Calculated properties

formula; space group; case; method; remark; result; expt.
ordered PbHf₀.₅Ti₀.₅O₃; Pmm2; chlorine-for-oxygen substitution (ClO) (next to 1 Hf and 1 Ti), dopant: Cl, 8.33%; DFT (PBE); -; "cell length a 4.021 angstrom; length of lattice vector b 9.603 angstrom; c lattice constant 3.990 angstrom; mean dopant-site bond length (CN = 2) 2.717 angstrom; change in average atomic volume 10.57 %"; -
Al3As2Sb; P3m1; -; r2SCAN meta-GGA; -; "calculated largest energy gap near the Fermi level 1.082 eV; calculated energy separation between the highest filled and lowest empty states 1.082 eV"; -
WMn2Sn; Fm-3m; (110) surface, 8.6 Å film; r2SCAN meta-GGA; doubtful; electron work function 4.54 eV; -
rhombohedral TiBaO₃; R3m; -; rigid-ion Morse (force field); doubtful; average volume per atom 12.8 Å³/atom; volume = 12.84 Å³/atom (diffraction)
ordered In₀.₅Ga₀.₅P; Pmn2₁; (100)-oriented surface, film thickness 4.0 Å; HSEsol; -; calculated electronic band gap 2.68 eV; bulk In0.5Ga0.5P (alloy, F-43m): band gap = 1.9 eV (298 K, direct, random alloy (disordered Ga/In))
Ga2TeSe; P3m1; sheet, 2 layers; PBE+D3; -; calculated electronic band gap 1.05 eV; GaTe0.5Se0.5 (alloy, monoclinic, C2/m): band gap = 1.8 eV (nanostructure, photoluminescence)
ZrTiO4; I-4m2; (100) surface, 7.7 Å film; DFT-LDA; -; electron affinity (EA) 4.11 eV; -
BiSb₃Se₂Te₄; Cm; (010)-oriented surface, film thickness 4.2 Å; PET-OMat-S (machine-learned potential); -; surface formation energy 0.14 J/m²; -
B₂NP; P3m1; (112̄0)-oriented surface, film thickness 10.1 Å; DFT (PBE); -; IP 4.54 eV; -
ordered CdTe₀.₂₅Se₀.₇₅; P4̄3m; neutral selenium-site vacancy (VSe), 32-site supercell; DFT (PBEsol); -; "mean outward relaxation of the nearest neighbours around the defect -0.006 angstrom; displacement d_max of the most displaced host atom 0.734 angstrom"; -
Ta3Se4S2; -; sheet; DFT (PBE); doubtful: it includes the strain energy of another functional's geometry; enthalpy of mixing from the two-dimensional end members TaS₂ and TaSe₂ of the same structure type -1.713 meV/atom; -
AuSrSi₃; I4mm; neutral silicon-site vacancy (VSi) (4-fold site), +0.75% biaxial epitaxial strain on (001) (ordered-phase indexing), 25-atom simulation cell, elemental phases as reference; DFT (PBEsol); -; ΔE_f 0.75 eV; -
AlLiK₂H₆; R3̄m; platinum-for-lithium substitution (PtLi), 1/4 substitution; DFT (PBE); -; "cell length a 5.684 angstrom; c lattice constant 27.67 angstrom; mean dopant-site bond length (CN = 6) 1.782 angstrom; change in average atomic volume 3.728 %"; -
TiAl; P4/nmm; -; r2SCAN meta-GGA; -; formation energy per atom -0.19 eV per atom; TiAl (P4/mmm): formation enthalpy = -17.4 kcal/mol (298 K)
ordered PtSe₁.₅Te₀.₅; P3m1; 2D form, 3-layer-thick film; r2SCAN meta-GGA; doubtful; electron work function 5.33 eV; -
ordered Ge₀.₉Si₀.₁; Cm; gallium-for-germanium substitution (GaGe) (site 3 of 9), 1/27 substitution; PET-OMAD-S (machine-learned potential); -; substitution energy 0.04 eV; -